Computed values

SCAN+rVV10 run on SnGeSSe (R3m) finished: E_form = -0.3 eV atom⁻¹
PET-OMat-S (machine-learned potential) run on ZrSi2-type HfSi2, +1% biaxial strain in the (010) plane finished: volume per atom = 17 Å^3/atom; vs experiment: unstrained HfSi2 (Cmcm): volume 16.23 Å³/atom (diffraction)
DFT-r2SCAN run on Cs2Ca2AsP (P4mm) finished: calculated density = 3.461 g/cm³, mean nearest-neighbor separation = 3.189 Å, lattice parameter a = 5.137 Å, c-axis length = 8.214 Å, P-site bond length averaged over the 4 nearest neighbours = 2.912 Å
DFT-r2SCAN run on AlRh (Cmmm) finished: volume per atom = 13 Å^3/atom
N12 run on CaAuB (P-6m2) finished: lowest optical phonon frequency at Γ (imaginary shown as negative) = 156.7 cm^-1
DFT-PBEsol run on CaPdAlSi2 (I-4m2) finished: bulk modulus = 102 GPa
DFT-PBEsol run on BeCd2ZnSe4 (R3m) (remark: doubtful) finished: ε_s = 11
DFT (LDA) run on Ag2HgGeS2Te2 (Fmm2) finished: density of states N(E) averaged over approximately E_F ± 0.2 eV = 0.090 states/eV per atom
PET-MAD-S 1.6 (machine-learned potential) run on Pb3HgTe4 (Cmmm) finished: E_form = -0.4 eV atom⁻¹
optB88-vdW run on HfTa2CN2 (I4mm) finished: E_form = -1.2 eV atom⁻¹
DFT-r2SCAN run on Y4GeO8 (C2/m) finished: mean radius of the first coordination shell around the yttrium site = 2.276 Å
DFT-r2SCAN run on ZrCo2BSi (I4mm) finished: density of states N(E) averaged over approximately E_F ± 0.2 eV = 0.462 states/eV per atom, direction-averaged Drude plasma frequency = 4.411 eV, ab-plane unscreened plasma frequency = 3.685 eV, intraband plasma frequency ω_p (E ∥ c) = 5.587 eV, bulk resistivity × MFP, directional mean = 12.20 10⁻¹⁶ Ω m², basal-plane ρλ = 14.91 10⁻¹⁶ Ω m²
DFT-r2SCAN run on Ba3Mn2O8 (R-3m) finished: E_form = -2.6 eV atom⁻¹
DFT-r2SCAN run on NbMoRh2Pt2Zn2 (C222) finished: volume per atom = 15 Å^3/atom
PET-MAD-S 1.6+D3(BJ) (machine-learned potential) run on LiCd2InTe4 (I-42m) finished: elastic stiffness coefficient c44 = 18.68 GPa, Poisson's ratio (Voigt–Reuss–Hill average) = 0.331, longitudinal sound speed in the polycrystalline material = 3.048 km s⁻¹, polycrystalline shear wave velocity = 1.532 km s⁻¹, elastic Debye temperature θ_D = 159.0 K
DFT-r2SCAN run on Ta3Si (I4/mmm) (remark: doubtful) finished: average v_F = 3.345 10⁵ m/s
DD-r2SCANH run on ordered Sc0.5Ga0.5N (P3m1), -1.5% uniaxial strain along [1-100] finished: theoretical minimum direct energy gap = 3.678 eV
DFT-PBEsol run on Mg2PI (R3m) finished: ε_s = 23
r2SCAN+SOC run on TaCo2Al (Fm-3m), -1.5% biaxial strain in the (001) plane finished: density of states N(E) averaged over approximately E_F ± 0.2 eV = 0.210 states/eV per atom, largest atomic spin magnetic moment = 1.151 μ_B, magnitude of the largest atomic orbital magnetic moment = 0.045 μ_B; vs experiment: unstrained TaCo2Al (Fm-3m): ordered moment 0.75 μB (for Co)
DFT-HSE06 run on BaZn (Pm-3m) finished: density of states N(E) averaged over approximately E_F ± 0.2 eV = 0.654 states/eV per atom, average v_F = 6.928 10⁵ m/s
DD-r2SCANH run on CdGeN2 (I-42d), +0.8% biaxial strain in the (001) plane finished: theoretical minimum direct energy gap = 2.094 eV
DFT (LDA) run on CuNiO2 (C2/m), +1% biaxial strain in the (001) plane finished: net magnetic moment μ = 0.2 μB/atom
DFT-PBEsol run on Rb2TlNO4 (Imm2) finished: elastic Debye temperature θ_D = 214.4 K
DFT-HSE06 run on K2YO6I (Fm-3m), +3% biaxial strain in the (001) plane (remark: without LO-TO splitting) finished: highest Γ-point phonon frequency = 783 cm^-1
TASK run on RbClF (I4/mmm) (remark: doubtful) finished: directional harmonic mean hole mass ⟨1/m_h*⟩⁻¹ = 5.063 m₀
PET-MAD-S 1.6 (machine-learned potential) run on GeSi5C5Sn (P3m1), at 5 GPa finished: lowest optical phonon frequency at Γ (imaginary shown as negative) = 79.05 cm^-1
DFT-r2SCAN run on TaPd2Pt (P4/mmm) finished: E_form = -0.4 eV atom⁻¹
DFT-r2SCAN run on K2LiYI6 (Fm-3m) finished: E_form = -1.7 eV atom⁻¹
rVV10 run on ScNi6P4 (P-6m2) finished: E_form = -0.6 eV atom⁻¹
DFT-r2SCAN run on ScPtAg (I4mm) finished: basal-plane ρλ = 15.23 10⁻¹⁶ Ω m², c-axis resistivity scaling figure of merit (ρ_0λ) = 11.09 10⁻¹⁶ Ω m²
DFT-HSE06 run on Sc3Tl2InSe6 (C2/m) finished: theoretical minimum direct energy gap = 1.494 eV, directional harmonic mean hole mass ⟨1/m_h*⟩⁻¹ = 0.227 m₀
PET-OMat-S (machine-learned potential) run on Mn6InGaC2 (Fm-3m), +2% uniaxial strain along [001] finished: strain energy = 2.811 meV atom⁻¹, axial stress under uniaxial loading (tensile positive) = 3.661 GPa